First-principles data

| crystal | symmetry | method | formation energy [eV/atom] | experimental value |
|---|---|---|---|---|
| Mn3Fe2CoAs3 | Amm2 | GGA-PBE | -0.2 | - |
| TlCu3S2 | C2/m | r²SCAN | -0.3 | formation enthalpy -159 kJ/mol (298 K, EMF) |